Task: estimate the HSE06+D3 result for ordered BiSe0.75S1.25 (Cm).
Answer: calculated band gap 1.63 eV

Q: What does HSE06+D3 give for β-As2Te3 (R-3m)?
A: The a is 4.020 Å, the density is 6.460 g/cm^3 and the average nearest-neighbor distance is 2.834 Å.
When it is measured, a = 4.047, c = 29.492 Å (300 K, powder diffraction). When As2Te3 (C2/m) is measured, the density is 6 g/cm³ (300 K).

Task: estimate the r²SCAN result for the (1 0 1) facet of rutile-type CaCl2 (film thickness 6.9 Å).
Answer: calculated band gap 5.79 eV
Measurements on bulk CaCl2 (Pnnm) find a band gap of 10.5 eV (single crystal, XPS and quantum yield).

Q: What does r²SCAN give for the (11-20) facet of ordered Hg0.75Zn0.25Te (R3m) (film thickness 4.5 Å)?
A: The average nearest-neighbor distance is 2.694 Å, the film thickness measured between the outermost atomic centers is 2.907 Å and the smallest interatomic separation is 2.569 Å.

Task: estimate the LDA result for the (110) surface of B2 ScZn (Pm-3m) (7.0 Å film) (remark: doubtful: it includes the strain energy of another functional's geometry).
Answer: E_surf 1.72 J/m2

Task: estimate the PBEsol+D3(BJ) result for the (11-20) facet of BeTe2Zn (P3m1) (film thickness 6.2 Å).
Answer: calculated band gap 1.73 eV

Task: estimate the WC result for ordered PdAu6Al0.5In0.5 (Cmmm).
Answer: calculated band gap 0.00 eV

Task: estimate the AM05 result for MgPtRhSc (P-42m).
Answer: near-Fermi-level density of states (DOS, window half-width ≈ 0.4 eV) 0.369 states/eV per atom

Task: estimate the GGA-PBEsol result for NiRh4Sb3Sr2 (P-4m2).
Answer: near-Fermi-level density of states (DOS, window half-width ≈ 0.4 eV) 0.783 states/eV per atom, spin polarisation in the vicinity of the Fermi level -7.48 % and highest spin magnetic moment among all atomic sites 0.417 Bohr magnetons

Task: estimate the r²SCAN result for the (11-20) facet of CaGeO6Se (P312) (film thickness 4.9 Å).
Answer: E_surf 0.87 J/m2

Q: What does r²SCAN+rVV10 give for the (11-20) facet of Cs2H6MnNa (P-3m1) (film thickness 12.4 Å)?
A: The ionization potential (IP) is 1.79 eV.

Q: What does HSE give for a neutral Fe_Mo center in FeKMo2O8 (P-3) (supercell of 36 atoms)?
A: The calculated maximum gap around the Fermi energy is 3.052 eV, the calculated energy gap between occupied and unoccupied states is 3.052 eV, the total magnetization of the cell is 17 Bohr magnetons and the highest spin magnetic moment among all atomic sites is 4.194 Bohr magnetons.

Q: What does LDA give for the (1 0 0) facet of GeOSe2Sr (P2_12_12_1) (film thickness 9.3 Å) (remark: doubtful: it includes the strain energy of another functional's geometry)?
A: The E_surf is 0.60 J/m2.

Q: What does MACE-MPA-0 (machine-learned potential) give for O3PdSr (Cmcm)?
A: The Debye temperature from elastic constants is 420.2 K.

Q: What does GGA-PBEsol give for the (1 1 0) facet of AgInLaMg (F-43m) (film thickness 7.7 Å)?
A: The calculated band gap is 0.00 eV.

Task: estimate the HSE06+D3 result for Sb substituting for P in PNF2 (Cmc21) (1 in 8).
Answer: lattice parameter c 5.049 Å, ⟨dNN⟩ (dopant site, 4-fold coordination) 1.878 Å and relative change in mean atomic volume 5.175 %